| Compound | Space group | Case | Method | Result | experiment |
|---|---|---|---|---|---|
| β-diarsenic tritelluride | R-3m, no. 166 | -0.8% biaxial strain in the (0001) plane | HSE06+D3(BJ) | computed smallest direct gap 0.317 eV; strain energy per atom 1.106 meV/atom; mean in-plane stress (negative in compression) -0.862 GPa | unstrained As2Te3 (C2/m): band gap = 1.0 eV (298 K) |
| NaBiZr2O6 | Imm2 | - | vdW-DF3-opt1 | computed smallest direct gap 3.282 eV | - |
| trigonal HgZn3S4 | P3m1, no. 156 | - | TASK | computed smallest direct gap 2.122 eV | - |
| rhombohedral HgBe3S3Se | R3m, no. 160 | - | DFT-PBEsol | computed smallest direct gap 1.285 eV | - |
| monoclinic NaLi3B2F10 | C2/m, no. 12 | +0.5% biaxial strain in the (001) plane | evGW0@r2SCAN | computed smallest direct gap 12.68 eV | - |
| rhombohedral BePb4SSe4 | R3m, no. 160 | - | DFT-PBEsol | computed smallest direct gap 1.120 eV | - |
| rhombohedral Mg3Sb2O8 | R-3m, no. 166 | - | DFT-PBEsol | computed smallest direct gap 1.395 eV | - |
| rhombohedral FrRb2Ag3As2 | R-3m, no. 166 | on the lattice of FrRb2Ag3Sb2 | DFT-HSE06 | computed smallest direct gap 1.971 eV | - |
| tetragonal MgCd2HgTe4 | P-42m, no. 111 | at 1 GPa | SG4 | computed smallest direct gap 0.735 eV | - |
| trigonal RbPdO6Br | P312, no. 149 | - | DFT-HSE06 | computed smallest direct gap 3.220 eV | - |
| orthorhombic barium silicide | - | +1.6% biaxial strain in the (010) plane, other dimensions held | PBEsol0 | computed smallest direct gap 2.164 eV | BaSi2 (Pnma): smallest direct gap = 1.39 eV (film, 500 nm, 295 K, direct absorption edge from photocurrent spectrum) |
| tetragonal LiBaAlBi2 | I-4m2, no. 119 | - | DFT-HSE06 | computed smallest direct gap 0.276 eV | - |